Calculated properties

compound  space group  case  functional  remark  result  measured
Ge$_2$SSe  -  antimony dopant on a sulfur site (Sb$_{S}$) (site 1 of 2) in a sheet, 12.5% Sb  PBE  doubtful  net spin moment of the cell 0.500 μB; largest spin moment on one atom 0.057 μB  -
AgInI$_4$  #10  2D slab, 3 layers  r2SCAN  -  ionization energy 5.80 eV  -
BiP  R3m  -  PET-OMAD-S (machine-learned potential)  -  volume 24.9 Å³/atom  -
Ga$_2$SbAs  #25  neutral gallium interstitial (Ga$_{i}$), 24-atom cell, from the pure elements  PBE  doubtful  defect formation energy 1.55 eV  -
Na$_2$LiGaAs$_2$  #64  (110) facet, 4.6 Å film  PBE  -  surface energy 0.50 J/m2  -
TiNiSi  F-43m  (110) surface, 5.9 Å film  PBE  -  work function 4.16 eV  -
Zr$_4$Ni$_3$PdSn$_4$  #215  -  PBE  -  volume 20.0 Å³/atom  -
Mo$_2$SSe$_3$  #156  antimony dopant on a selenium site (Sb$_{Se}$) (site 2 of 3), 1 in 12  rev-vdW-DF2  -  lattice constant a 3.290 Å; lattice constant c 12.77 Å; mean distance from the doped site to its 3 nearest neighbours 2.765 Å; change in volume per atom 0.805 %  -
hexagonal La$_2$O$_3$  #164  (10$\bar{1}$1) facet, 8.9 Å film  r²SCAN+rVV10  -  calculated smallest direct gap 1.553 eV  La2O3 (C-form, Ia-3): optical gap 5.6 eV (film, onset of strong absorption, UV absorption edge)
Sn$_2$SbBr  #187  -  r2SCAN  -  energy of formation -0.24 eV/atom  -
CoCuSn$_2$  #164  (11$\bar{2}$0) facet, 6.0 Å film  PBEsol  -  work function 4.45 eV  -
Ga$_3$Al$_2$P$_2$As$_3$  #160  (11$\bar{2}$0) facet, 6.0 Å film  PBE  -  mean distance to the nearest neighbour 2.415 Å; distance between the film's outermost nuclei 4.590 Å; shortest distance between two atoms 2.330 Å  -
Pt$_2$Bi$_3$Sb  #148  (0001) facet, 11.9 Å film  LDA  -  density of states within about 0.2 eV of the Fermi level 0.614 states/eV per atom  -
W$_3$Re  #223  -  SevenNet-0 (machine-learned potential)  -  energy of formation -0.11 eV/atom  -
rock salt KCl  #225  selenium dopant on a chlorine site (Se$_{Cl}$), 1 in 16  PBEsol  -  lattice constant a 6.253 Å; mean distance from the doped site to its 6 nearest neighbours 3.214 Å; change in volume per atom 1.437 %  -
WMoAl$_{10}$  #149  zinc dopant on an aluminum site (Zn$_{Al}$) (site 4 of 5), 1 in 30  PBEsol  -  density of states within about 0.4 eV of the Fermi level 0.199 states/eV per atom  -
MoRu  P-6m2  (11-20) surface, 4.1 Å film  r2SCAN  -  work function 4.00 eV  -
In2Ga3AlN6  P3m1  neutral N vacancy (site 3 of 6), 48-atom cell  PBEsol  doubtful  net spin moment of the cell 0.250 μB; largest spin moment on one atom 0.010 μB  -
Hf$_5$Al$_2$C$_3$  #166  -  rVV10  doubtful: it includes the strain energy of another functional's geometry  energy of formation -0.73 eV/atom  -
Ga$_2$NAs  #156  germanium dopant on an arsenic site (Ge$_{As}$) (site 1 of 4), 8.33% Ge  PBE  -  lattice constant a 3.629 Å; lattice constant c 24.27 Å; mean distance from the doped site to its 4 nearest neighbours 2.374 Å; change in volume per atom -0.348 %  -
Mn5O8  C2/m  -  HSE06  doubtful: this method may have relaxed the cell to another structure than the given one  calculated widest gap near the Fermi level 1.160 eV; calculated gap between filled and empty levels 1.160 eV; largest spin moment on one atom 3.913 μB  ordered moment 3.8 μB (for Mn, 9 K, neutron powder diffraction)
AlCu  #123  -  PBEsol  -  energy of formation -0.16 eV/atom  AlCu (C2/m): formation enthalpy -9.8 kcal/mol (298 K)
CuInSnO$_4$  #74  -  vdW-DF-cx  doubtful: it includes the strain energy of another functional's geometry  energy of formation -1.32 eV/atom  -
ZrC  #160  (11$\bar{2}$0) facet, 4.9 Å film  PBE  -  mean distance to the nearest neighbour 2.070 Å; distance between the film's outermost nuclei 3.193 Å; shortest distance between two atoms 1.476 Å  -